compound & symmetry & system & method & remark & valence band maximum below the vacuum level [eV] & measured \\
\hline
CuPt-ordered GaAlAs2 & R3m & (11-20) surface, 12.1 Å film & MS2 & - & 5.38 & - \\
InGa$_2$SbAs$_2$ (11$\bar{2}$0) & P3m1 & 8.6 Å thick & PBE & - & 4.78 & - \\
ordered In$_{0.5}$Ga$_{0.5}$Se & P3m1 & ultrathin sheet, 1-layer & PBE+D3(BJ) & doubtful & 5.84 & - \\
orthorhombic SnSe & Pnma & ultrathin sheet, 1-layer & HSE06 & - & 4.73 & SnSe (orthorhombic (GeS-type, Pnma)): ionisation energy 4.92 eV ((100) face, XPS secondary cut-off) \\
Hf$_2$ZrTi$_2$S$_{10}$ & C2 & ultrathin sheet, 1-layer & PBE+D3(BJ) & - & 6.12 & - \\
ordered InSe$_{0.5}$S$_{0.5}$ & Pm & ultrathin sheet, 1-layer & r2SCAN+rVV10 & - & 6.42 & - \\
thortveitite-type Sc$_2$Si$_2$O$_7$ (110) & - & 15.4 Å thick & PBE & - & 7.15 & - \\
W$_2$Mo$_2$S$_5$Se$_3$ & Cm & ultrathin sheet, thickness of 2 layers & PBE & doubtful & 4.89 & - \\
NaSb (001) & P2$_1$/c & 11.0 Å thick & r²SCAN & - & 3.57 & - \\
SnGeSSe (11$\bar{2}$0) & R3m & 6.0 Å thick & r²SCAN & - & 5.08 & - \\
4H-ZnS (11$\bar{2}$0) & - & 5.8 Å thick & RPBE & - & 6.15 & ZnS (phase not stated): ionisation energy 7.5 eV (photothreshold) \\
columbite TiO$_2$ (001) & - & 9.8 Å thick & HSE06 & - & 7.98 & TiO2 (P42/mnm): ionisation energy 7.57 eV (single crystal, (001) face, UPS work function plus XPS valence-band edge) \\